First-principles data

Rb2CaBr4 (C2/m, No. 12), tellurium substituting for bromine (TeBr) (next to 2 Ca), 1 in 20 by HSE06 hybrid DFT → cell parameter a 14.57 angstrom, lattice constant b 4.433 angstrom, unit cell dimension c 9.207 angstrom, average distance from the dopant site to its 2 nearest neighbors 3.144 angstrom, relative variation of the volume per atom 2.152 %
LaZnIn (P31m, No. 157), aluminum substituting for zinc (AlZn) (next to 3 In and 6 La), 1 in 9 by r2SCAN meta-GGA → cell parameter a 7.592 angstrom, unit cell dimension c 4.552 angstrom, average distance from the dopant site to its 9 nearest neighbors 3.138 angstrom, relative variation of the volume per atom 0.685 %
PtCu6 (R-3m, No. 166) by r2SCAN meta-GGA → cell parameter a 4.086 angstrom, unit cell dimension c 17.61 angstrom
Mo2V2S5Se3 (Pm, No. 6), niobium substituting for vanadium (Nb_V) (next to 1 S and 5 Se), 1 in 4 by r2SCAN+D3(BJ) → cell parameter a 5.620 angstrom, lattice constant b 3.238 angstrom, unit cell dimension c 12.31 angstrom, average distance from the dopant site to its 6 nearest neighbors 2.527 angstrom, relative variation of the volume per atom 1.693 %
Hf4InC2Sb (P-6m2) by r2SCAN meta-GGA → cell parameter a 3.358 angstrom, unit cell dimension c 14.30 angstrom, ρ 11.59 g/cc, mean nearest-neighbour distance 2.477 angstrom, shortest interatomic distance 2.281 angstrom
CrOCl (chromium(III) oxychloride) (Pmmn, No. 59) by r2SCAN+rVV10 → cell parameter a 3.184 angstrom, lattice constant b 3.859 angstrom, unit cell dimension c 7.672 angstrom, ρ 3.645 g/cc, mean nearest-neighbour distance 2.091 angstrom, mean interlayer distance 7.673 angstrom; vs observed: a = 3.179 Å (on the paper's own axes), density = 3.5 g/cm³
Pt4Cu3 (I4/mmm, No. 139), gallium substituting for platinum (GaPt) (site 1 of 2), 1 in 20 by r2SCAN meta-GGA → cell parameter a 2.740 angstrom, unit cell dimension c 25.49 angstrom, average distance from the dopant site to its 12 nearest neighbors 2.709 angstrom, relative variation of the volume per atom -0.155 %
zinc blende boron phosphide, copper-on-boron substitution, 3.7% Cu substitution by r2SCAN meta-GGA → cell parameter a 4.556 angstrom, average distance from the dopant site to its 4 nearest neighbors 2.134 angstrom, relative variation of the volume per atom 1.602 %
Ti4PbSn (Amm2) by r2SCAN meta-GGA → cell parameter a 5.659 angstrom, lattice constant b 4.772 angstrom, unit cell dimension c 8.265 angstrom, ρ 7.699 g/cc, mean nearest-neighbour distance 2.765 angstrom, mean separation ⟨d⟩ between lead and its 11 closest neighbors 2.961 angstrom
TiTa6Nb2 (P-3m1, No. 164), molybdenum substituting for niobium (MoNb), 1 in 8 by r2SCAN meta-GGA → cell parameter a 4.640 angstrom, unit cell dimension c 8.609 angstrom, average distance from the dopant site to its 8 nearest neighbors 2.810 angstrom, relative variation of the volume per atom -0.444 %
LaIr2PdAl4 (R-3m, No. 166) by r2SCAN meta-GGA → cell parameter a 4.234 angstrom, unit cell dimension c 27.27 angstrom
CaLaS2 (P4/mmm, No. 123) by r2SCAN meta-GGA → cell parameter a 4.102 angstrom, unit cell dimension c 5.822 angstrom, ρ 4.120 g/cc, mean nearest-neighbour distance 2.901 angstrom, shortest interatomic distance 2.901 angstrom
Mg3BN3 (magnesium boron nitride) (P6_3/mmc, No. 194) by r2SCAN meta-GGA → cell parameter a 3.528 angstrom, unit cell dimension c 16.01 angstrom; vs observed: a = 3.545, c = 16.035 Å (diffraction)
Heusler TiCo2Al (Fm-3m, No. 225), rhenium substituting for aluminum (ReAl), 1 in 8 by DFT (PBEsol) → cell parameter a 5.786 angstrom, average distance from the dopant site to its 8 nearest neighbors 2.498 angstrom, relative variation of the volume per atom 1.278 %
Sr2Au3CuGa4 (C222, No. 21), germanium substituting for gallium (GeGa) (site 1 of 3), 1 in 12 by r2SCAN meta-GGA → cell parameter a 6.274 angstrom, lattice constant b 6.291 angstrom, unit cell dimension c 10.52 angstrom, average distance from the dopant site to its 4 nearest neighbors 2.641 angstrom, relative variation of the volume per atom -0.150 %
beta-CuCNS (R3m, No. 160), niobium substituting for copper (NbCu), 1 in 8 by HSE06 hybrid DFT → cell parameter a 3.913 angstrom, unit cell dimension c 16.41 angstrom, mean dopant–nearest-neighbour distance 2.042 angstrom, relative variation of the volume per atom 1.220 %